Computed values

With PBEsol, we obtain for wurtzite lithium fluoride (-1% (11-20) biaxial strain) a volume of 9.9 Å3/atom. As measured, unstrained LiF (Fm-3m) has a volume of 8.17 Å³/atom (diffraction). Calculations on K2Br3 [R-3c] with PBE (remark: doubtful: it relaxed to a cell whose proportions differ from the given one's by over 8%) yield an electronic DOS in a window of about ±0.2 eV centered on the Fermi energy of 1.605 states/eV per atom. With MACE-MPA-0 (machine-learned potential), we obtain for Pb3ZrTi2O9 [P4/mmm] (remark: without LO-TO splitting) a highest optical phonon frequency at Γ of 767 cm-1. Calculations on CoFe [C2/m] with PBEsol yield a formation energy per atom of 0.01 eV per atom. With PBE, we obtain for tantalum nitride (TaN) [P63/mmc] a volume of 10.8 Å3/atom. In the lab, it shows a volume of 9.89 Å³/atom (diffraction). With optB88-vdW, we obtain for HfTiN [Cmmm] ((100) plane strained biaxially by -3%, remaining dimensions unchanged) an electronic DOS in a window of about ±0.2 eV centered on the Fermi energy of 0.441 states/eV per atom, an E(ε) − E(0) of 43.69 meV per atom and a mean biaxial stress (tension positive) of -18.27 GPa. Calculations on ScGaO3 [P63/mmc] (-2% uniaxial strain along [0001]) with MACE-MPA-0 (machine-learned potential) yield an E(ε) − E(0) of 2.326 meV per atom and an applied uniaxial stress (σ > 0 for tension) of -3.263 GPa. With PET-OMat-S (machine-learned potential), we obtain for RbKPtI6 [F-43m] a formation energy per atom of -0.90 eV per atom. Calculations on AgGaS2 [Amm2] with PBEsol yield a formation energy per atom of -0.39 eV per atom. In experiments on AgGaS2 (I-42d), the formation enthalpy is -302.8 kJ/mol (298 K, EMF). With PBE, we obtain for ScGaAlN3 [I4mm] (uniaxial strain ε = +3% along [110]) a unit cell dimension a of 3.117 Å, a lattice parameter c of 12.60 Å, a density of 4.985 g/cm^3, a mean NN distance of 2.027 Å, a shortest center-to-vertex distance in the Sc coordination polyhedron of 2.165 Å and a distance from Sc to its farthest first-shell neighbor of 2.244 Å. Calculations on stishovite (SiO2) [P42/mnm] with RPBE yield a calculated lowest direct band-gap energy E_dir of 5.105 eV. When it is measured, the optical gap is 8.75 eV (single crystal, 290 K, optical absorption threshold). Calculations on Zn2InAlO5 [P63/mmc] (+2% (0001) biaxial strain) with r2SCAN yield a volume of 11.6 Å3/atom. With r2SCAN, we obtain for CSi7 [Amm2] (+2.4% biaxial strain in the (100) plane, other dimensions held) a calculated E_gap of 0.00 eV. With PBEsol, we obtain for ordered Sn0.5Ge0.5S [R-3m] a density of 4.982 g/cm^3, a mean NN distance of 2.737 Å, a unit cell dimension a of 3.908 Å, a lattice parameter c of 19.31 Å and an average S-site bond length (6 nearest neighbors) of 2.773 Å. With LDA, we obtain for cubic Laves phase MgCu2 an electronic DOS in a window of about ±0.2 eV centered on the Fermi energy of 0.405 states/eV per atom. Calculations on Ti3Sn [Pm-3m] with PET-OMat-S (machine-learned potential) yield a softest optical mode frequency at q = 0 (negative if unstable) of 141.2 cm-1. Calculations on HfGeSi2O8 [P3] with MACE-MPA-0 (machine-learned potential) yield a volume of 18.8 Å3/atom. Calculations on WMo3S6Se2 [Cm] with r²SCAN+D3(BJ) yield a shortest center-to-vertex distance in the Se coordination polyhedron of 2.520 Å and a distance from Se to its farthest first-shell neighbor of 2.527 Å. With MACE-MPA-0 (machine-learned potential), we obtain for ordered Hg0.5Zn0.5Se0.5Te0.5 [P3m1] a softest optical mode frequency at q = 0 (negative if unstable) of 34.37 cm-1. With PET-OMat-S+D3(BJ) (machine-learned potential), we obtain for a 2D sheet of ordered HfS1.5Se0.5 (uniaxial ΔL/L_0 = +3% along the in-plane direction orthogonal to a shortest lattice vector) (remark: without LO-TO splitting) a highest optical phonon frequency at Γ of 312 cm-1. Calculations on In6PAs4Sb [P3m1] (+1.2% uniaxial strain along [0001]) with PBE yield a unit cell dimension a of 4.386 Å, a lattice parameter c of 21.85 Å, a density of 5.206 g/cm^3, a mean NN distance of 2.678 Å, a shortest center-to-vertex distance in the As coordination polyhedron of 2.677 Å and a distance from As to its farthest first-shell neighbor of 2.701 Å. With PET-OMat-S (machine-learned potential), we obtain for KLaCr2O6 [P4/mmm] (at 2 GPa) a softest optical mode frequency at q = 0 (negative if unstable) of 105.4 cm-1. With r2SCAN, we obtain for ZrNbN2 [P4/mmm] (-3.6% biaxial strain in the (110) plane) (remark: without LO-TO splitting) a highest optical phonon frequency at Γ of 635 cm-1. With r²SCAN+rVV10, we obtain for ordered W0.5Mo0.5Te2 [Pmma] (remark: doubtful) a m_e* of 0.48 mₑ.